Computed values

## skutterudite iridium triantimonide
r2SCAN results
volume: 25.4 Å³ per atom
observed: volume = 24.73 Å³/atom (diffraction)

## NiTi (P21/m), +2% uniaxial strain along [100]
HSE06 results
volume: 13.5 Å³ per atom
observed: unstrained NiTi (P21/m): volume = 13.68 Å³/atom (diffraction)

## SrMg₂Bi₂ (I4/mmm), +2% biaxial strain in the (001) plane
r2SCAN results
volume: 32.1 Å³ per atom

## zircon-type lutetium vanadate, at 6 GPa
r²SCAN+SOC results
volume: 12.3 Å³ per atom
observed: LuVO4 (I41/amd) at ambient pressure: volume = 12.80 Å³/atom (298 K, diffraction)

## Mo3WO12 (P1), +3% biaxial strain in the (001) plane
HISS+SOC results
volume: 13.5 Å³ per atom

## PdSe (palladium monoselenide) (P4₂/mmc)
PET-OMat-S (machine-learned potential) results
volume: 22.6 Å³ per atom
observed: PdSe (P42/mbc): volume = 19.50 Å³/atom (153 K, diffraction)

## Pb4PBiO (I4mm)
PBEsol results
volume: 26.8 Å³ per atom

## LiBaBi (P4/nmm)
HSE06 results
volume: 32.5 Å³ per atom

## FeB-type LaCu
PET-OMAD-S (machine-learned potential) results
remark: doubtful: it relaxed to a cell whose proportions differ from the given one's by over 8%
volume: 23.3 Å³ per atom

## bcc columbium, +1.5% uniaxial strain along [001]
PET-MAD-S 1.6 (machine-learned potential) results
volume: 18.3 Å³ per atom
observed: unstrained Nb (Im-3m): volume = 17.98 Å³/atom (diffraction)

## MgCd₂Te₃ (Pm)
mBEEF results
volume: 34.8 Å³ per atom

## ordered ZrTiGe₀.₅Si₀.₅ (P4mm), +2% biaxial strain in the (001) plane
rVV10 results
volume: 18.7 Å³ per atom

## ordered SnSi₁.₅Ge₀.₅C₂ (R3m), at 1.5 GPa
LDA results
volume: 13.8 Å³ per atom

## RbLiCdO₂ (P3m1)
PBEsol results
volume: 15.3 Å³ per atom

## zinc blende ZnO, -2.4% uniaxial strain along [110]
Tersoff (force field) results
volume: 11.7 Å³ per atom
observed: unstrained ZnO (P63mc): volume = 11.90 Å³/atom (293 K, diffraction)

## marcasite-type ruthenium dinitride
PBEsol results
volume: 8.8 Å³ per atom

## LuNbSi (P4/nmm)
HISS results
volume: 19.7 Å³ per atom

## BeAg₂SnTe₂Se₂ (C2)
r²SCAN+D3(BJ) results
volume: 26.8 Å³ per atom

## HgGeF₆ (R3̄)
r2SCAN results
volume: 13.3 Å³ per atom

## SbO₂At (Cmcm)
r²SCAN+D3(BJ) results
volume: 20.2 Å³ per atom

## Zr4Te3Se (I4mm)
PBEsol results
volume: 22.9 Å³ per atom

## ordered Sn₀.₅Ge₂.₅Pb (Cmm2)
LDA results
volume: 26.8 Å³ per atom

## Sr2SnAgN (P4/mmm)
PET-OMAD-S (machine-learned potential) results
volume: 24.1 Å³ per atom

## ScIn2GaO6 (P-6m2)
PET-OMat-S (machine-learned potential) results
volume: 12.6 Å³ per atom

## KAg₂PS₄ (I4̄2m)
optPBE-vdW results
volume: 23.3 Å³ per atom
observed: volume = 22.56 Å³/atom (diffraction)

## ordered AlP₀.₇₅Sb₀.₂₅ (P3m1)
LDA results
volume: 21.9 Å³ per atom

## chalcopyrite CGSe (I4̄2d)
r2SCAN results
volume: 21.8 Å³ per atom
observed: volume = 21.76 Å³/atom (293 K, diffraction)

## CBiO₃ (R3̄m)
HSE06+D3 results
volume: 13.8 Å³ per atom

## AgIn (P6₃/mmc)
HSE06 results
volume: 23.2 Å³ per atom

## Li₂GaF₅ (P4/mmm)
r²SCAN+SOC results
volume: 13.5 Å³ per atom

## Mg2CdHgS2Se2 (Pmm2), +3% biaxial strain in the (010) plane
PET-MAD-S 1.6 (machine-learned potential) results
volume: 26.7 Å³ per atom

## TaW₄Ti (Cmm2)
PBEsol results
volume: 16.0 Å³ per atom